compound & space group & system & experiment & method & result \\
\hline
Rb2InBiI6 & R3 & - & - & hybrid DFT (HSE06) & C13 8.75 GPa; C33 11.23 GPa; C44 6.46 GPa; isotropic Poisson ratio (VRH) 0.333; longitudinal sound velocity v_l (polycrystalline) 1.965 km/s; transverse elastic wave velocity in the polycrystal 0.983 km/s \\
Zn5S4Te & R3m & at 1.5 GPa & - & GW (G0W0 from r²SCAN) & theoretical VBM–CBM gap 1.46 eV \\
Cs2PdH2 & I4/mmm & - & - & MS2 & average volume per atom 27.0 Å³ per atom \\
Ga2S3 & Cm & - & Ga2S3 (Cc): band gap = 3.2 eV & hybrid DFT (HSE06) & theoretical VBM–CBM gap 2.53 eV \\
Cd3ZnO4 & Cmmm & - & - & DFT (PBEsol) & lowest zone-center optical phonon frequency (negative if imaginary) 38.72 1/cm \\
V2InN & R-3m & - & - & DFT (r2SCAN) & bulk resistivity at room temperature 46.6 micro-ohm cm \\
Cd5ZnSe3STe2 & Cm & - & - & PET-MAD-S 1.6+D3(BJ) (machine-learned potential) & average volume per atom 28.7 Å³ per atom \\
NaYRuH6 & F-43m & - & - & TM & enthalpy of formation -0.54 eV atom⁻¹ \\
SnHg4Se5 & I-4 & - & - & DFT (r2SCAN) & average volume per atom 31.1 Å³ per atom \\
TiTa2Cr & P4/mmm & - & - & hybrid DFT (HSE06) & enthalpy of formation 0.25 eV atom⁻¹ \\
2H-gallium monophosphide & - & +0.8% uniaxial strain along [11-20] & GaP (P63mc): a = 3.842, c = 6.335 Å (nanostructure, synchrotron X-ray diffraction); unstrained GaP (cubic -43m, F-43m): density = 4130 kg/m³ & DFT (r2SCAN) & a-axis length 3.841 Å; c-axis lattice parameter 6.329 Å; density ρ 4.115 g/cm^3; mean nearest-neighbour (NN) spacing 2.357 Å; d_min(P–first shell) 2.357 Å; d_max from P to its first coordination shell 2.368 Å \\
Au2AsPO8 & C2 & - & - & r²SCAN+D3(BJ) & theoretical VBM–CBM gap 2.35 eV \\
In4NP2Bi & P3m1 & - & - & hybrid DFT (HSE06) & enthalpy of formation 0.08 eV atom⁻¹ \\
HfZr2S3Se3 & P3m1 & - & - & rVV10 & C33 42.94 GPa; C44 10.29 GPa; isotropic Poisson ratio (VRH) 0.241; direction-averaged hole mass m_h (harmonic mean) 0.322 m0 \\
Ba2MgInZn2Ga4 & C222 & - & - & DFT (PBEsol) & lowest zone-center optical phonon frequency (negative if imaginary) 50.58 1/cm \\
Li2LaBiSe2S2 & P2/m & - & - & DFT (PBEsol) & average volume per atom 22.9 Å³ per atom \\